Crystal & Space group & System & measured & Method & Remark & Result \\
\hline
portlandite (CaO2H2) & - & - & a = 3.589, c = 4.911 Å (diffraction) & r2SCAN+D4 & - & length of lattice vector a 3.574 angstrom; unit cell dimension c 4.794 angstrom \\
YAB (YAl3B4O12) & - & - & - & SCAN & - & bulk modulus 209 GPa \\
dolomite (CaMgC2O6) & - & - & bulk modulus 94.9 GPa (dolomite, ordered, single crystal, ultrasonic) & DFT (PBE) & - & bulk modulus 87 GPa \\
Cr23C6 & Fm-3m, No. 225 & - & volume 10.41 Å³/atom (diffraction) & r2SCANh & - & cell volume per atom 11.8 Å³ per atom \\
α-Sb5O7I & - & - & volume 19.20 Å³/atom (diffraction) & DFT (PBE) & - & cell volume per atom 21.3 Å³ per atom \\
TaKO3 & Pm-3m, No. 221 & - & C44 107.1 GPa & RPBE & - & C33 384 GPa; C44 97.5 GPa; C66 97.5 GPa \\
ZrSiO4 & I41/amd, No. 141 & using the r²SCAN-relaxed structure & band gap 6.5 eV (body-centred tetragonal, approximate experimental value) & r2SCAN's gap plus its shift to 300 K, by r2SCAN's harmonic phonons, and in part a learned potential's expansion of a structure that it relaxed and DFT didn't & - & calculated E_gap 4.49 eV \\
double perovskite BiNaCs2Cl6 & - & - & a = 10.843 Å (298 K, diffraction) & vdW-DF3-opt2 & - & length of lattice vector a 10.779 angstrom \\
Yb-211 (CuYb2BaO5) & - & - & - & r2SCAN+rVV10 & - & Yb spin magnetic moment ms 0.93 μB; Cu spin magnetic moment ms 0.60 μB \\
chalcopyrite InLiTe2 & I-42d, No. 122 & - & band gap 1.46 eV (chalcopyrite) & optB88-vdW & - & calculated minimum direct band gap 1.31 eV \\
CaFe4Sb12 & Im-3 & - & - & r2SCAN meta-GGA & - & cohesion energy 3.09 eV/atom \\
IrHo & Pm-3m, No. 221 & - & - & rVV10 & 4f moments left out & magnetic moment 0.00 μB/atom \\
double perovskite EuBa2SbO6 & - & - & - & DFT (PBE) & - & magnetic moment 0.60 μB/atom \\
Ba2B6O13H4 & P21, No. 4 & - & - & r2SCAN meta-GGA & - & cohesion energy 5.90 eV/atom \\
Fe12BaO19 & P63/mmc, No. 194 & - & - & DFT (PBEsol) & the same as without the splitting, since it is a metal in PBEsol & highest zone-centre mode frequency (LO/TO splitting included) 681 cm^-1 \\
cubic RbBH4 & F-43m, No. 216 & - & - & r2SCAN+D4 & - & length of lattice vector a 6.895 angstrom \\
orthorhombic BeSiN2 & Pna21, No. 33 & - & - & rVV10 & - & C33 503 GPa; C44 156 GPa; C66 183 GPa \\
M'-YTaO4 & P2/c & - & a = 5.11, c = 5.292 Å (XRD, on the paper's own axes) & vdW-DF3-opt2 & - & length of lattice vector a 5.121 angstrom; b-axis lattice constant 5.444 angstrom; unit cell dimension c 5.310 angstrom; lattice parameter β 96.56 degrees \\
Cs2W3O12Te & P63, No. 173 & - & - & r2SCANh & - & calculated E_gap 3.96 eV \\
η-TiNi3 & P63/mmc & - & a = 5.103, c = 8.272 Å (D0_24) & AM05 & - & length of lattice vector a 5.032 angstrom; unit cell dimension c 8.208 angstrom \\
NaCaB5O6(OH)6·5H2O & P-1, No. 2 & - & - & BLYP & - & calculated minimum direct band gap 4.95 eV \\
ilmenite TiMgO3 & - & - & a = 5.054, c = 13.905 Å (geikielite, powder, 298 K, after cooling from 890 C, X-ray diffraction) & DFT (PBE) & - & length of lattice vector a 5.096 angstrom; unit cell dimension c 14.036 angstrom \\
B1 GdAs & - & - & - & HSE06 hybrid DFT & - & calculated E_gap 0.00 eV \\
Cs2CdGe3S8 & P212121 & - & a = 7.419, b = 12.51, c = 17.084 Å (293 K, diffraction, on the paper's own axes) & LAK & - & length of lattice vector a 7.562 angstrom; b-axis lattice constant 12.781 angstrom; unit cell dimension c 17.377 angstrom \\